DFT results

WC gives CGa2O(11-20) surface [No. 160] (6.6 Å thin film) a VBM depth below vacuum of 5.1 eV.

In the lab, Sb2Se3 (orthorhombic, Pbnm setting, Pnma) shows an ionisation energy of 5.13 eV ((100) face, XPS valence band edge and secondary electron cut-off). PBE+D3(BJ) gives a sheet of Sb2Se3 [Pnma] (1 layer) a VBM depth below vacuum of 5.2 eV.

PBE0+D4 predicts that the (100) surface of Mg3Zn2HgO6 [C2] (14.7 Å film) has a VBM depth below vacuum of 7.3 eV.

DFT (LDA) predicts that a sheet of Sb2Te3 [R-3m] (1 layer) has a VBM depth below vacuum of 4.3 eV.

HSE06@PBE predicts that a freestanding sheet of 1T-hafnium diselenide [No. 164] (5-layer stack) has a VBM depth below vacuum of 5.9 eV.

HSE06@PBE gives AlAs3Ga2(010) surface [No. 36] (6.9 Å thin film) a VBM depth below vacuum of 5.5 eV.

PBE+D4 predicts that AsB2Sb(11-20) surface [No. 160] (3.5 Å thin film) has a VBM depth below vacuum of 5.0 eV.

PBE+D3(BJ) predicts that a freestanding sheet of CdMoO6Te [No. 113] (2-layer stack) has a VBM depth below vacuum of 8.0 eV.

HSE06@PBE gives yttrium tantalate(100) surface [No. 4] (5.1 Å thin film) a VBM depth below vacuum of 7.9 eV.

DFT-PBE predicts that AlInS3(11-20) surface [No. 161] (9.4 Å thin film) has a VBM depth below vacuum of 6.1 eV.

DFT-PBEsol predicts that BaCd2Sb2(10-11) surface [No. 164] (7.5 Å thin film) has a VBM depth below vacuum of 3.9 eV.

r2SCAN+D3(BJ) gives magnesium germanium nitride(11-20) surface [No. 156] (9.7 Å thin film) a VBM depth below vacuum of 5.0 eV.

DFT-PBEsol gives AgCuO(100) surface [No. 95] (4.4 Å thin film) a VBM depth below vacuum of 5.3 eV.

r2SCAN+D3(BJ)-ATM predicts that a freestanding sheet of Ga2SeTe [No. 160] (2-layer stack) (remark: doubtful) has a VBM depth below vacuum of 5.0 eV.

HSE06@PBE predicts that BeCdHgTe3(11-20) surface [No. 156] (8.9 Å thin film) has a VBM depth below vacuum of 5.6 eV.

DFT-PBEsol gives the (11-20) surface of Hg2SSe [P3m1] (4.3 Å film) a VBM depth below vacuum of 5.5 eV.

HSE06@PBE gives a (100) film of LiBeAs (about 9 Å thick (on the ordered crystal's own axes), with Ag for the outermost Li) a VBM depth below vacuum of 4.8 eV.

DFT (LDA) predicts that a freestanding sheet of tin disulfide has a VBM depth below vacuum of 6.8 eV.

PBEsol+D3(BJ) predicts that rock-salt calcium telluride(001) surface (12.6 Å thin film) has a VBM depth below vacuum of 4.7 eV.

DFT-r2SCAN predicts that CuScTe2(11-20) surface [No. 156] (8.5 Å thin film) has a VBM depth below vacuum of 5.1 eV.

DFT (LDA) gives a sheet of α-PtO2 [P-3m1] (1 layer) a VBM depth below vacuum of 7.1 eV.

SCAN predicts that the (001) surface of diamond cubic Si [Fd-3m] (6.8 Å film, hydrogen-capped) has a VBM depth below vacuum of 5.5 eV.

DFT-PBE gives a sheet of MoSSe (remark: doubtful) a VBM depth below vacuum of 6.0 eV.

PBE0@PBE gives LiNbO3-type lithium tantalate(11-20) surface (10.3 Å thin film) a VBM depth below vacuum of 8.4 eV.